## monoclinic Au2SiO3 [P21/m, No. 11]
LDA results
electron effective mass: 1.05 m_e

## rhombohedral CoAg [R-3m, No. 166], (0001) in-plane biaxial strain of +1.6%, no out-of-plane cell relaxation
r2SCAN-L results
N(E) within ~0.2 eV of E_F: 0.659 states/eV per atom
average v_F: 4.666 10⁵ m/s
spin polarisation in the vicinity of the Fermi level: -57.59 %
largest single-site spin moment (m_max): 1.862 Bohr magnetons

## monoclinic Mg2Cd3ZnSe6 [P2/m, No. 10]
PBEsol results
theoretical energy gap: 0.00 eV

## tetragonal Sc4RuAg3 [P4/mmm, No. 123]
r2SCAN results
N(E) within ~0.2 eV of E_F: 0.678 states/eV per atom
Voigt–Reuss–Hill shear modulus: 38.08 GPa
VRH-averaged elastic modulus E: 101.3 GPa
elastic tensor component C11: 158.7 GPa
elastic tensor component C12: 66.83 GPa
elastic tensor component C13: 82.14 GPa

## BiFeO3 [P4mm]
TASK results
magnetic moment per atom: 0.00 Bohr magnetons per atom
expt.: BiFeO3 (perovskite): saturation moment per atom = 0.01 μB (in a saturating field, 5 K, weak ferromagnetism of canted antiferromagnet, epitaxial film, SQUID magnetometry)

## monoclinic Pb5SnS5Se [Pm, No. 6], uniaxial strain ε = -1% along [100]
r2SCAN results
average volume per atom: 26.9 A^3/atom

## tetragonal Hf3Au5 [P4/mmm, No. 123]
WC results
remark: doubtful: it includes the strain energy of another functional's geometry
heat of formation: -0.59 eV atom⁻¹

## monoclinic YMn3Ga9 [C2/m, No. 12]
PET-OMat-S (machine-learned potential) results
average volume per atom: 15.9 A^3/atom

## Mg2PtPd3 [Cmmm]
mBEEF results
remark: doubtful: it includes the strain energy of another functional's geometry
heat of formation: -0.67 eV atom⁻¹

## rhombohedral Cd4GeTe5 [R-3m, No. 166], in the Cd4SnTe5 lattice
HSE06 results
N(E) within ~0.2 eV of E_F: 0.167 states/eV per atom

## orthorhombic Ti2Ag3Al3 [Pmmm, No. 47], in the Ti2Zn3Al3 lattice
r2SCAN results
mean nearest-neighbor separation: 2.719 Å
mean distance between the silver site and the 12 closest atoms: 2.773 Å

## monoclinic TiSeO5 [C2/c, No. 15]
r2SCAN results
electron effective mass: 0.76 m_e

## In4Te2SeS [R3m], +1.5% biaxial strain in the (0001) plane
r2SCAN+D3(BJ) results
average volume per atom: 32.2 A^3/atom

## Hf2BiAs [R-3m]
AM05 results
compression modulus: 111 GPa

## monoclinic Sr2Cu2Cr2TeS5 [Pm, No. 6]
HSE06 results
average volume per atom: 20.7 A^3/atom

## cubic CdScRhPt [F-43m, No. 216]
PBEsol results
average volume per atom: 16.3 A^3/atom

## Zr2TiCo3Cu6 [Fmmm], -0.8% biaxial strain in the (001) plane
r2SCAN results
unit cell dimension a: 4.976 Å
lattice parameter b: 8.155 Å
unit-cell parameter c: 15.24 Å
mass density: 8.469 g/cm^3
mean nearest-neighbor separation: 2.464 Å
shortest bond length from Ti to its first coordination sphere: 2.449 Å

## C14H12O8S4 [P-1], at 4.5 GPa
r2SCAN+D4 results
average volume per atom: 9.0 A^3/atom
expt.: C14H12O8S4 (P-1) at ambient pressure: volume = 11.43 Å³/atom (100 K, diffraction)

## cubic ordered In0.5Ga0.5Se [Fd-3m, No. 227]
r2SCAN-L results
remark: doubtful: it includes the strain energy of another functional's geometry
energy relative to the ordered P4/mmm structure: -21.96 meV/atom

## triclinic C22H12O2 [P1, No. 1]
SCC-DFTB+LJ (tight binding) results
theoretical lowest direct bandgap: 1.910 eV

## orthorhombic PbZn2SnS4 [Pmmm, No. 47], in the PbCd2SnS4 lattice
HSE06 results
N(E) within ~0.2 eV of E_F: 0.140 states/eV per atom

## monoclinic BaSr2Zn3O6 [C2, No. 5]
HSE06 results
average volume per atom: 15.8 A^3/atom

## tetragonal Ir2Pt2Ni3Al7 [P4/mmm, No. 123]
PBEsol results
elastic tensor component C33: 234.4 GPa
elastic tensor component C44: 112.3 GPa
ν (Hill average): 0.325
longitudinal wave speed c_L in a polycrystal: 5.433 km s⁻¹
shear sound speed (polycrystalline): 2.764 km s⁻¹
Θ_D (elastic): 392.6 K

## trigonal ZrSnPtS6 [P3m1, No. 156]
r2SCAN+rVV10 results
electron effective mass: 0.59 m_e